Calculated properties

1. V3GeN [Amm2], no spin: r2SCAN meta-GGA cell volume per atom 11.8 Å³/atom
2. LiCuIn2Se4 [I-4]: HSE06+D3 calculated Eg 1.72 eV [experimental value: LiCuIn2Se4 (alloy, I-42d): band gap 1.5 eV]
3. ZrMo2O8 [C2/c]: HSE06 hybrid DFT HSE06 minimum same-k energy spacing from the lowest conduction band to the next near the conduction band minimum (up to 5 eV) 0.27 eV
4. Bi3SeCl7 [P3m1]: the study of doping limits (r²SCAN+rVV10, against HSE06's band edges) E_CBM − E_pin for n-type doping 0.80 eV
5. LaCr4N4 [I4/m, No. 87]: r²SCAN+rVV10 maximum on-site magnetic moment 2.06 Bohr magnetons, volume magnetization μ0M 0.00 T, magnitude of the spin polarization at the Fermi level 0.00 %, magnetic energy difference ΔE = E_other − EFM (lowest-energy other order) -231 meV per magnetic atom
6. Hf4BN3 [Pm-3m, No. 221]: GGA-PBEsol bulk modulus 254 GPa
7. Sr4UN4 [C2/m, No. 12]: r²SCAN+rVV10 sliding barrier ΔE_slide 2.19 meV/Å^2, energy barrier for interlayer sliding at the more resistant gap if two exist 2.19 meV/Å^2
8. costibite (cobalt antimony sulfide): r²SCAN+rVV10 elongation ratio of the Wulff shape 1.29, flatness of the crystal's equilibrium form 1.13, fraction of the Wulff shape covered by the predominant {hkl} family 52 %, surface energy weighted by Wulff facet area fractions 1.202 J/m^2, E_f of a 5 nm nanoparticle -0.225 eV per atom, Wadell sphericity of the Wulff polyhedron 0.91
9. La3Pt8Ga3 [C2/m]: r²SCAN+rVV10 G-modulus 38 GPa, tensile modulus 105 GPa
10. Zr9C2N4 [P-3c1]: r2SCAN meta-GGA maximum on-site magnetic moment 0.02 Bohr magnetons, volume magnetization μ0M 0.03 T, magnitude of the spin polarization at the Fermi level 12 %
11. Ti3MoB4 [Amm2]: r2SCAN meta-GGA magnetic moment per atom 0.00 μB per atom
12. Ga4GeSb2Se [I-42m, No. 121], neutral selenium vacancy (V_Se), at the Se-rich extreme: r²SCAN+rVV10 defect formation energy 3.54 eV